DFT results

Experiment gives Sr3Ti2O7 (I4/mmm) a band gap of 3.44 eV (powder, 295 K, diffuse reflectance). According to B1WC, n = 2 Ruddlesden–Popper Sr₃Ti₂O₇ has a calculated largest eigenvalue gap in the neighborhood of the Fermi level of 3.274 eV and a calculated E_gap (HOMO-LUMO) of 3.274 eV. According to HSE12s, neutral antisite Na on the Hg sublattice in NaBaHgBi [F4̄3m] (32-atom host supercell) (remark: doubtful) has a calculated largest eigenvalue gap in the neighborhood of the Fermi level of 0.616 eV, a total spin magnetic moment of the cell of 1 Bohr magnetons and a maximum site-projected spin moment of 0.046 Bohr magnetons. As measured, Mg2SiO4 (forsterite, Pnma) has a band gap of 8.7 eV (300 K, normal-incidence specular reflectance). According to GW (G0W0 from r2SCAN), wadsleyite (Mg₂SiO₄) has a calculated largest eigenvalue gap in the neighborhood of the Fermi level of 7.870 eV and a calculated E_gap (HOMO-LUMO) of 7.870 eV. According to vdW-DF3-opt1, Al at the Mg position in Cs₂SrMgBi₂ [P4̄m2] (1 out of 4) has a calculated largest eigenvalue gap in the neighborhood of the Fermi level of 0.315 eV and a calculated E_gap (HOMO-LUMO) of 0.000 eV. At the vdW-DF-C09 level, Te at the I position in Ca₂BiI [R3̄m] (1 out of 7) shows a calculated largest eigenvalue gap in the neighborhood of the Fermi level of 1.119 eV and a calculated E_gap (HOMO-LUMO) of 0.000 eV. According to HSE, Ga at the Ge position in SrCu₂GeSe₄ [Ama2] (1 out of 4) has a calculated largest eigenvalue gap in the neighborhood of the Fermi level of 1.729 eV and a calculated E_gap (HOMO-LUMO) of 0.000 eV. At the HSE level, Ba₂CN₂BrI [Cm] shows a calculated largest eigenvalue gap in the neighborhood of the Fermi level of 5.100 eV and a calculated E_gap (HOMO-LUMO) of 5.100 eV. According to HISS, YAlCO [P6₃mc] has a calculated largest eigenvalue gap in the neighborhood of the Fermi level of 2.598 eV and a calculated E_gap (HOMO-LUMO) of 2.598 eV. According to HSE, Hg substituting for Ga in InGa2AlSb4 [P-42m] (1 in 8) has a calculated largest eigenvalue gap in the neighborhood of the Fermi level of 0.637 eV and a calculated E_gap (HOMO-LUMO) of 0.000 eV. At the HSE level, a neutral native Se interstitial in WMo₃SSe₇ [P3m1] (36-atom host supercell) shows a calculated largest eigenvalue gap in the neighborhood of the Fermi level of 0.723 eV and a calculated E_gap (HOMO-LUMO) of 0.723 eV. According to DD-RSH-CAM, Cs₅HF₄ [I4/m] has a calculated largest eigenvalue gap in the neighborhood of the Fermi level of 6.628 eV and a calculated E_gap (HOMO-LUMO) of 6.628 eV. Experimentally, undoped CdGeP2 (I-42d) has a band gap of 1.8 eV. According to DD-r2SCANH, Si at the P position in chalcopyrite CdGeP₂ (x_Si = 6.25%) has a calculated largest eigenvalue gap in the neighborhood of the Fermi level of 0.812 eV, a calculated E_gap (HOMO-LUMO) of 0.500 eV, a total spin magnetic moment of the cell of 1 Bohr magnetons and a maximum site-projected spin moment of 0.262 Bohr magnetons. According to GGA-PBEsol, Cd3Zn5Se8 [Pmm2] has a calculated largest eigenvalue gap in the neighborhood of the Fermi level of 0.824 eV and a calculated E_gap (HOMO-LUMO) of 0.824 eV. Experiment gives undoped LuVO4 (I41/amd) a band gap of 3.76 eV (optical absorption). According to r²SCAN, Bi substituting for V in LuVO4 [C2/c] (1 in 4) has a calculated largest eigenvalue gap in the neighborhood of the Fermi level of 2.373 eV and a calculated E_gap (HOMO-LUMO) of 2.373 eV. According to HSE, Zn at the Cu position in K₄Cu₂SbBi [Amm2] (1 out of 8) has a calculated largest eigenvalue gap in the neighborhood of the Fermi level of 0.877 eV and a calculated E_gap (HOMO-LUMO) of 0.000 eV. At the HISS level, BaLa₂RuO₆ [R3̄] (remark: doubtful) shows a calculated largest eigenvalue gap in the neighborhood of the Fermi level of 3.176 eV. According to PBEsol+D3, I at the Se position in pyrite-type MgSe₂ [Pa3̄] (1 out of 16) (remark: doubtful) has a calculated largest eigenvalue gap in the neighborhood of the Fermi level of 0.396 eV. At the optPBE-vdW level, Cu₂InAlSSe₃ [P1] shows a calculated largest eigenvalue gap in the neighborhood of the Fermi level of 0.478 eV and a calculated E_gap (HOMO-LUMO) of 0.478 eV. According to HSE, LiAcSbH [P3m1] has a calculated largest eigenvalue gap in the neighborhood of the Fermi level of 1.980 eV and a calculated E_gap (HOMO-LUMO) of 1.980 eV. According to GGA-PBEsol, AlB₃N₄ [P4̄3m] has a calculated largest eigenvalue gap in the neighborhood of the Fermi level of 3.434 eV and a calculated E_gap (HOMO-LUMO) of 3.434 eV. At the HSE level, Lu substituting for Sr in SrPdBi2O6 [R3] (1 in 4) (remark: doubtful: a hybrid seldom loses a moment, so this one has probably kept a false state from its start) shows a calculated largest eigenvalue gap in the neighborhood of the Fermi level of 1.585 eV, a calculated E_gap (HOMO-LUMO) of 0.000 eV, a total spin magnetic moment of the cell of 0.000 Bohr magnetons and a maximum site-projected spin moment of 0.000 Bohr magnetons. Experiment gives undoped BaTiO3 (tetragonal, P4mm) a band gap of 3.3 eV. According to PBEsol+SOC, V substituting for Ti (site 1 of 2) in hexagonal BaTiO3 [P63/mmc] (1 in 6) (remark: doubtful: the cell's symmetry or starting geometry may have kept it from a lower structure) has a calculated largest eigenvalue gap in the neighborhood of the Fermi level of 1.095 eV and a calculated E_gap (HOMO-LUMO) of 0.000 eV. At the HSE level, Ge substituting for Cd in Cd2SnO4 [Pbam] (1 in 8) shows a calculated largest eigenvalue gap in the neighborhood of the Fermi level of 1.348 eV and a calculated E_gap (HOMO-LUMO) of 1.348 eV. At the HSE level, a neutral Ca vacancy in CaHfO3 [Imma] (30-atom cell) shows a calculated largest eigenvalue gap in the neighborhood of the Fermi level of 4.206 eV, a calculated E_gap (HOMO-LUMO) of 0.000 eV, a total spin magnetic moment of the cell of 2 Bohr magnetons and a maximum site-projected spin moment of 0.686 Bohr magnetons. According to DD-RSH-CAM, orthorhombic ZnSiN2 [Pna21] has a calculated largest eigenvalue gap in the neighborhood of the Fermi level of 5.662 eV and a calculated E_gap (HOMO-LUMO) of 5.662 eV. According to HSE, Si at the P position in langasite-type Pb₃Mn₃P₂TeO₁₄ (1 out of 4) (remark: not the ground state) has a calculated largest eigenvalue gap in the neighborhood of the Fermi level of 2.801 eV, a calculated E_gap (HOMO-LUMO) of 2.801 eV, a total spin magnetic moment of the cell of 29 Bohr magnetons and a maximum site-projected spin moment of 4.307 Bohr magnetons. According to DD-r2SCANH, I at the Cl position in KAuCl₂ [P6₃/mmc] (1 out of 16) has a calculated largest eigenvalue gap in the neighborhood of the Fermi level of 6.727 eV and a calculated E_gap (HOMO-LUMO) of 6.727 eV. In experiments on undoped MgZnGa4O8 (alloy, Fd-3m), the band gap is 4.75 eV (optical absorption). According to HISS, Al at the Ga position (4-fold site) in MgZnGa₄O₈ [R3m] (1 out of 16) has a calculated largest eigenvalue gap in the neighborhood of the Fermi level of 5.202 eV and a calculated E_gap (HOMO-LUMO) of 5.202 eV. At the GGA-PBEsol level, Bi at the Hg position in MgHg₂SSe₂ [Cmc2₁] (1 out of 12) (remark: doubtful: it relaxed to a cell whose proportions differ from the given one's by over 8%) shows a calculated largest eigenvalue gap in the neighborhood of the Fermi level of 0.613 eV and a calculated E_gap (HOMO-LUMO) of 0.000 eV. According to r²SCAN, Sn at the I position (site 3 of 4) in KAuI₄O₁₂ [P1] (x_Sn = 25%) has a calculated largest eigenvalue gap in the neighborhood of the Fermi level of 1.498 eV and a calculated E_gap (HOMO-LUMO) of 0.000 eV. At the r²SCAN level, a neutral Zn-site vacancy in Mg₃Cd₃Zn₂O₈ [Amm2] (32-atom host supercell) shows a calculated largest eigenvalue gap in the neighborhood of the Fermi level of 1.179 eV and a calculated E_gap (HOMO-LUMO) of 0.000 eV. At the DFT-LDA level, LaYCN2O2 [P3m1] shows a calculated largest eigenvalue gap in the neighborhood of the Fermi level of 3.616 eV and a calculated E_gap (HOMO-LUMO) of 3.616 eV.